Computed values

L12 Pt3Sn (Pm-3m), at 2.5 gigapascals
functional: DFT-PBE
density of states within about 0.2 eV of the Fermi level: 0.295 states/eV per atom
mean Fermi velocity: 3.145 10⁵ m/s

SrHfTe6, atomically thin sheet
functional: DFT-PBEsol
density of states within about 0.2 eV of the Fermi level: 0.365 states/eV per atom

gamma-tungsten trioxide
functional: DFT-PBEsol
volume: 13.7 Å³ per atom
observed: volume = 13.22 Å³/atom (diffraction)

orthorhombic RbLiMnF6 (Imma)
functional: DFT-r2SCAN
net magnetic moment: 0.33 μB per atom

cubic cadmium sulfide (F-43m)
functional: DFT-PBEsol
remark: doubtful
mean electronic relative permittivity: 6.479
observed: electronic permittivity = 5.27 (zincblende)

rhombohedral Zr2Nb3C2N3 (R3m)
functional: AM05
volume: 11.2 Å³ per atom

cubic lead titanate (Pm-3m)
functional: WC
computed smallest direct gap: 1.566 eV

scheelite-type sodium lanthanum tungstate (I-4)
functional: DFT-PBE
formation energy: -2.53 eV per atom

tetragonal Zn5S2Se2Te (I-4m2), ε = +3% along [001], all other strain components zero
functional: DFT-PBEsol
remark: doubtful
static dielectric constant: 10.9

orthorhombic Ta2VNbO10 (Amm2), at 10 gigapascals
functional: AM05
computed smallest direct gap: 2.000 eV

trigonal ordered Sn0.25Ge0.75 (P3m1), uniaxially strained by +1.2% along [0001]
functional: DFT-PBEsol
mean transverse strain: -0.195 %

cubic ZrZn3 (Pm-3m)
functional: DFT-PBE
remark: without LO-TO splitting
highest zone-center phonon frequency: 211 cm⁻¹

trigonal ScCu2AlO4 (P-3m1)
functional: MACE-MPA-0 (machine-learned potential)
remark: without LO-TO splitting
highest zone-center phonon frequency: 727 cm⁻¹

orthorhombic Sr3Bi4 (Fdd2)
functional: SevenNet-0 (machine-learned potential)
remark: without LO-TO splitting
highest zone-center phonon frequency: 88 cm⁻¹

Mg2GaVP4 (I-4), -1% biaxial strain in the (100) plane
functional: DFT-r2SCAN
volume: 21.9 Å³ per atom

orthorhombic Ti3VO8 (Cmmm), +2.4% (001) biaxial strain
functional: DFT-PBEsol
net magnetic moment: 0.08 μB per atom